First-principles data

We ran r²SCAN+SOC on the sodium actinium lanthanum selenide Na$_{2}$AcLaSe$_{4}$ (P2/m, monoclinic) and found that its calculated lowest direct band-gap energy E$_{dir}$ is 2.566 eV.
When the francium potassium fluoride FrK$_{3}$F$_{4}$ (Cmmm, orthorhombic) is calculated with DFT (PBEsol), the compression modulus is 29 GPa.
When the cesium iridium telluride CsIrTe$_{2}$ (P-3m1, trigonal) is calculated with HSE06 hybrid DFT, the calculated lowest direct band-gap energy E$_{dir}$ is 1.950 eV, the Hill shear modulus is 29.94 GPa, the Hill-averaged Young's modulus is 74.97 GPa, the c$_{11}$ is 111.2 GPa, the c$_{12}$ is 34.51 GPa and the c$_{13}$ is 25.25 GPa.
We ran MACE-MPA-0 (machine-learned potential) on the strontium nickel ruthenium germanide SrNiRuGe$_{2}$ (I-4m2, tetragonal) (biaxially strained by -1.5% in the (001) plane) (remark: without LO-TO splitting) and found that its maximum zone-center phonon frequency (no LO-TO splitting) is 237 cm^-1.
We ran DFT (PBEsol) on Y$_{6}$Zn$_{3}$AlGa$_{2}$ intermetallic (Immm, orthorhombic) (remark: without LO-TO splitting) and found that its maximum zone-center phonon frequency (no LO-TO splitting) is 258 cm^-1.
We ran rev-vdW-DF2 on the cesium gold phosphide Cs$_{3}$Au$_{3}$P$_{2}$ (R-3m, rhombohedral) (uniaxial [11-20] strain of +2.25%) and found that its E$_{strained}$ − E$_{unstrained}$ is 0.841 meV/atom and its uniaxial stress (+ tensile, − compressive) is 0.366 GPa.
We ran r2SCAN meta-GGA on HfZrMoRh intermetallic (P4mm, tetragonal) (under 3 GPa pressure) and found that its V/N is 17.5 Å³/atom.
We ran SevenNet-0 (machine-learned potential) on the potassium lanthanum lead fluoride KLaPbF$_{6}$ (P3, trigonal) and found that its V/N is 16.2 Å³/atom.
When Al4PAs2Sb (P-4m2) is calculated with HISS, the m$_{e}$* is 0.31 mₑ.
When Al$_{5}$P$_{3}$As$_{2}$ (Imm2, orthorhombic) is calculated with r2SCAN meta-GGA, the calculated lowest direct band-gap energy E$_{dir}$ is 1.815 eV.
We ran MACE-MPA-0 (machine-learned potential) on WRu$_{2}$Ni intermetallic (P4/mmm, tetragonal) (at the lattice parameters of NbRu$_{2}$Ni) (remark: without LO-TO splitting) and found that its maximum zone-center phonon frequency (no LO-TO splitting) is 182 cm^-1.
When the cesium sodium oxide CsNaO (P4/nmm, tetragonal) is calculated with DFT-LDA (remark: doubtful: it relaxed to a cell whose proportions differ from the given one's by over 8%), the c$_{13}$ is 25.98 GPa, the c$_{33}$ is 28.26 GPa, the c$_{44}$ is 14.72 GPa, the polycrystalline Poisson's ratio ν (Hill average) is 0.287, the longitudinal acoustic velocity (polycrystalline average) is 3.281 km s⁻¹ and the isotropic aggregate V$_{S}$ is 1.794 km s⁻¹.
When the platinum tin selenide PtSnSe$_{4}$ (C2/m, monoclinic) is calculated with r²SCAN+D3(BJ), the V/N is 24.1 Å³/atom.
We ran r2SCAN meta-GGA on rock-salt ScN (Fm-3m, cubic) (biaxially strained by +3% in the (110) plane) and found that its V/N is 11.9 Å³/atom. In the lab, unstrained ScN (Fm-3m) shows a volume of 10.94 Å³/atom (diffraction).
When Ti$_{2}$V$_{2}$W$_{3}$ intermetallic (R-3m, rhombohedral) is calculated with DFT-LDA, the V/N is 14.6 Å³/atom.
We ran DFT-LDA on Ge5SSe3Te (R3m) (+0.5% biaxial strain in the (0001) plane) (remark: doubtful: it relaxed to a cell whose proportions differ from the given one's by over 8%) and found that its V/N is 22.3 Å³/atom.